Volume: calculated and measured

C5H9NO2 (P212121): calculated: r2SCAN+rVV10 7.65 Å³/atom | experiment: 7.97 Å³/atom (diffraction); 8.85 Å³/atom (293 K, diffraction)
LiMg2RuH7 (P63/mmc): calculated: r2SCAN+rVV10 9.05 Å³/atom; DFT-r2SCAN 9.13 Å³/atom | experiment: 9.28 Å³/atom (diffraction)
C4H6N8O8 (P21): calculated: r2SCAN+rVV10 9.33 Å³/atom | experiment: 10.09 Å³/atom (294 K, diffraction)
antifluorite K2ReBr6: calculated: r2SCAN+rVV10 30.38 Å³/atom; DFT-r2SCAN 31.68 Å³/atom; HSE06+D3 29.64 Å³/atom | experiment: 31.65 Å³/atom (diffraction)
Ca5Zr3F22 (P21212): calculated: r2SCAN+rVV10 12 Å³/atom; DFT-r2SCAN 12.17 Å³/atom | experiment: 12.21 Å³/atom (296 K, diffraction)
Cs2Ru(NO)Cl5·2H2O (P21/c): calculated: DFT-r2SCAN 20.65 Å³/atom | experiment: 20.13 Å³/atom (diffraction)
Na2UMo2O10 (P212121): calculated: DFT-r2SCAN 16.47 Å³/atom | experiment: 16.39 Å³/atom (diffraction)
BaVOF4 (Fdd2): calculated: r2SCAN+U 14.3 Å³/atom; PBE+U 15.1 Å³/atom | experiment: 14.40 Å³/atom (diffraction)
ericlaxmanite (Cu4O(AsO4)2): calculated: r2SCAN+U 12.08 Å³/atom; DFT-r2SCAN 12.1 Å³/atom | experiment: 12.00 Å³/atom (diffraction)
RbIn(SeO3)2 (Pnma): calculated: DFT-r2SCAN 17.13 Å³/atom | experiment: 16.77 Å³/atom (200 K, diffraction)
MgRh6As4 (P-6m2): calculated: DFT-r2SCAN 15.16 Å³/atom; DFT-PBE 15.5 Å³/atom | experiment: 15.03 Å³/atom (diffraction)
ZrSi2-type HfGe2: calculated: DFT (LDA) 16.99 Å³/atom; DFT-r2SCAN 17.79 Å³/atom; DFT-PBEsol 17.46 Å³/atom | experiment: 18.03 Å³/atom (diffraction)